SrBa2F6 (P-3m1, no. 164) by PBE => V/N 19.6 Å3/atom
MoTiC2 (P3m1, no. 156) by PBEsol => V/N 11.5 Å3/atom
Cu2NiSn (Amm2, no. 38), +2.25% strain applied along the [100] axis by PET-OMAD-S (machine-learned potential) => V/N 13.3 Å3/atom [measured: unstrained Cu2NiSn (Fm-3m): volume = 13.26 Å³/atom (diffraction)]
WMoS3Se (P3m1, no. 156) by GFN1-xTB (tight binding) (remark: doubtful: it relaxed to a cell whose proportions differ from the given one's by over 8%) => V/N 17.7 Å3/atom
MgZnO2 (R-3m), +1.5% uniaxial strain along [0001] by rigid-ion Morse (force field) => V/N 9.4 Å3/atom
Hg2PCl (P3m1, no. 156) by PBE+D3(BJ) => V/N 28.4 Å3/atom
KLaTi2O6 (P4/mmm, no. 123) by optB88-vdW => V/N 12.1 Å3/atom
Cd5Se2Te3 (I-4m2, no. 119), pressurized to 4 GPa by PET-OMat-S (machine-learned potential) => V/N 30.9 Å3/atom
GdAg3Br6 (R-3, no. 148) by PBE+U => V/N 30.1 Å3/atom
Ga3AlN4 (Pm, no. 6), (001)-plane biaxial strain: -2% by SevenNet-l3i5 (machine-learned potential) => V/N 11.1 Å3/atom
TiMoN2 (P3m1, no. 156), (0001)-plane biaxial strain: +1.2% by PET-OMat-S (machine-learned potential) => V/N 10.1 Å3/atom
CaSrO4 (I422) by PBE => V/N 12.9 Å3/atom
WMo (Ama2, no. 40), (010)-plane biaxial strain: -0.8% by PBEsol => V/N 15.7 Å3/atom
SnSiO4 (C222_1, no. 20), +2.4% strain applied along the [100] axis by SevenNet-l3i5 (machine-learned potential) => V/N 17.9 Å3/atom
TiCrC2 (R-3m) by PET-MAD-S 1.6 (machine-learned potential) => V/N 9.1 Å3/atom
Co3Cu3Sb2 (P4mm, no. 99) by PET-OMat-S (machine-learned potential) => V/N 13.6 Å3/atom
rutile VO2 (P4_2/mnm, no. 136), +2% strain applied along the [001] axis by PBEsol => V/N 9.8 Å3/atom [measured: unstrained VO2 (P42/mnm): volume = 9.77 Å³/atom (diffraction)]
SrHI (P4/nmm, no. 129) by LDA => V/N 23.5 Å3/atom [measured: volume = 26.91 Å³/atom (diffraction)]
TlLuTe2 (R-3m, no. 166) by PBEsol => V/N 32.0 Å3/atom
CdZn2Te3 (P6_3mc, no. 186) by PET-OMat-S (machine-learned potential) => V/N 31.8 Å3/atom
Mo6CoIr (Pm-3, no. 200) by PBE => V/N 15.1 Å3/atom
FeNiB2 (Amm2, no. 38) by LDA => V/N 7.6 Å3/atom
Ba3ZrNb2O9 (P4/mmm, no. 123) by MACE-MPA-0 (machine-learned potential) => V/N 14.7 Å3/atom
rutile WO2 (P42/mnm) by PBEsol => V/N 11.0 Å3/atom [measured: WO2 (P21/c): volume = 11.09 Å³/atom (diffraction)]